When PdPtNiTe6 [P312] is calculated with HSE, the calculated band gap is 0.00 eV.
We ran GGA-PBEsol on Ru12AlSi3 [P4/mmm] (on the lattice of Ni12AlSi3) and found that its calculated band gap is 0.00 eV.
We ran r²SCAN on Ba2CuO3 [Immm] (-2.4% biaxial strain in the (001) plane, other dimensions held) and found that its calculated band gap is 0.00 eV.
We ran MS-PBEl on MgPb2I6 [C2/m] and found that its calculated band gap is 2.85 eV.
We ran HSE on NaCuSe [Cmme] (+2% biaxial strain in the (001) plane) and found that its calculated band gap is 2.85 eV.
We ran mTASK on PbTa2O2F8 [P-1] and found that its calculated band gap is 6.19 eV.
When In5AlSb3As3 [P3m1] (on the lattice of Ga5AlSb3As3) is calculated with HSE, the calculated band gap is 0.72 eV.
When chalcopyrite AgInSe2 (+2.4% uniaxial strain along [001]) is calculated with evGW0@r²SCAN, the calculated band gap is 0.72 eV. In the lab, unstrained AgInSe2 (I-42d) shows a band gap of 1.18 eV.
We ran HSE on CsNa2As [R3m] and found that its calculated band gap is 0.45 eV.
When LiCuAg2Cl4 [Fmm2] is calculated with DD-RSH-CAM, the calculated band gap is 4.58 eV.
When HfAuZn4 [P6/mmm] (-2.4% uniaxial strain along [0001], other dimensions held) is calculated with TPSS, the calculated band gap is 0.00 eV.
When RhAl2Cu2 [P4/m] (-1% biaxial strain in the (001) plane) is calculated with LDA (VWN), the calculated band gap is 0.00 eV.
When Lu5HfN6 [C2/m] (on the lattice of Sc5HfN6) is calculated with r²SCAN, the calculated band gap is 0.00 eV.
We ran GW (G0W0@PBEsol) on rutile MgF2 [P42/mnm] and found that its calculated band gap is 11.39 eV. When it is measured, the band gap is 12.2 eV.
We ran HSE on SbInO3 [Pnma] and found that its calculated band gap is 2.87 eV.
We ran LDA on W2SSe3 [P3m1] and found that its calculated band gap is 0.79 eV.
When CaCu2Si2 [I4/mmm] is calculated with r²SCAN, the calculated band gap is 0.00 eV.
We ran SG4 on Pb6SiO8 [F-43m] and found that its calculated band gap is 2.27 eV.
When CaV2O6 [P-31m] (on the lattice of SrV2O6) is calculated with TM, the calculated band gap is 1.81 eV.
We ran HSE on Sr8SnPbO12 [R-3] (-1% uniaxial strain along [11-20]) and found that its calculated band gap is 3.77 eV.
When MoSn2S4Se2 [C2/m] (-1% biaxial strain in the (001) plane) is calculated with PBEsol+DMFT, the calculated band gap is 0.00 eV.
When Mo2IrPt5 [Amm2] (+2% biaxial strain in the (001) plane, other dimensions held) is calculated with SOGGA, the calculated band gap is 0.00 eV.
We ran HSE06+D3 on epsilon-TeI4 (+1.2% biaxial strain in the (001) plane) (remark: doubtful: the step to a band edge, which was taken from another method's bands, may not hold here) and found that its calculated band gap is 2.56 eV.
We ran evGW0@r²SCAN on Sn4S3Se [Amm2] (at 3 GPa) and found that its calculated band gap is 0.23 eV. In the lab, SnS0.75Se0.25 (alloy, orthorhombic, Pnma) shows a smallest direct gap of 1.2 eV (film, UV-Vis transmission).
When chalcopyrite CuInS2 is calculated with vdW-DF (remark: doubtful: the gap is so narrow that the bands may be crossed or inverted), the calculated band gap is 0.02 eV. Experimentally, it has a band gap of 1.53 eV (chalcopyrite).
When CaLiGa3 [I-4m2] (-4.5% uniaxial strain along [100]) is calculated with LDA (VWN), the calculated band gap is 0.00 eV.
When ordered In0.75Ga0.25Se0.75S0.25 [Cm] (-2% biaxial strain in the (100) plane) is calculated with HSE06+D3, the calculated band gap is 1.91 eV.
We ran HSE on Lu2S3 [Fddd] and found that its calculated band gap is 2.63 eV. Measurements on Lu2S3 (R-3c) find a band gap of 3.44 eV (295 K, optical absorption edge).
We ran GGA-PBEsol on Ga2In2B2AsSb5 [Pmm2] (at 3 GPa) and found that its calculated band gap is 0.00 eV.
We ran GGA-PBEsol on ordered Ba0.25Sr0.25Ca0.5ZnSi [C2/m] and found that its calculated band gap is 0.00 eV.
When HfZrWSe6 [P312] is calculated with optB88-vdW, the calculated band gap is 0.00 eV.
When BaMg2AgSi [I4mm] is calculated with PBEsol+D3(BJ), the calculated band gap is 0.00 eV.